Crystal; Space group; System; expt.; Functional; Remark; Magnetic moment [Bohr magnetons per atom]
Cu4CoO3; Ima2; -; -; PBE+U; -; 0.38
FeAs (iron monoarsenide); Fm-3m; -; -; MS2; not the ground state; 1.23
TaReS4; P-6m2; -; -; LDA; -; 0.00
RbYCr2O6; P4/mmm; -; -; r²SCAN; -; 0.40
VO2; Pnma; -; -; GGA-PBEsol; -; 0.33
BaFe2PbO6; P4/mmm; (001) biaxial strain, ε = -2.4%; -; r²SCAN; -; 0.77
RuFeCoSi; F-43m; -; saturation moment per atom 1.2 μB (5 K, isothermal magnetisation); WC; -; 1.13
MgPtMnO4; Imma; spins ferromagnetic; -; PBE+U; -; 0.43
GdPd2Ge; Pnma; -; -; PBE+U; -; 1.80
MnFe3Ni4; P2/m; +1.5% biaxial strain in the (001) plane; -; AM05; -; 1.52
L10 CoPt; P4/mmm; FM; CoPt (P4/mmm): net moment 1.2 μB/atom; LDA; -; 1.07
ordered Ni3Ga0.5Al0.5; P4/mmm; 4.5 GPa; -; GGA-PBEsol; -; 0.17
Mn3AsC; Pm-3m; -; -; GGA-PBE; not the ground state; 0.59
RhCo11; Pmm2; at 10 GPa; -; LDA; -; 1.38
γ′-TiCo3; -; -; -; GGA-PBEsol; -; 0.66
YbMn2Sb2; P-3m1; (0001) biaxial strain, ε = -3%; -; GGA-PBEsol; 4f moments left out; 0.00